Q: What does r²SCAN give for the (100) surface plane of BaPd2Bi2 intermetallic (space group P2_1/m)?
A: The surface energy γ is 0.60 J/m^2.

Measurements on TlInS2 (monoclinic layered, C2/c) find a smallest direct gap of 2.28 eV (300 K, optical measurements).
Task: estimate the HSE result for TlInS2-III.
Answer: calculated E_g (direct) 2.01 eV

Q: What does B3LYP give for Ga31O45(BO3) (space group R3)?
A: The calculated band-gap energy is 4.43 eV.

Task: estimate the r2SCAN+rVV10, for the best-conducting or the mean polarisation result for Hf2GaSb3 (hafnium gallium antimonide) (space group P-4m2) (wavelength: 633, thickness: 10) (remark: above a zero of ε1 at 1.41 eV that is too damped to count).
Answer: lowest plasmon energy ħω_p (highest-conductivity or averaged polarization) 17.16 eV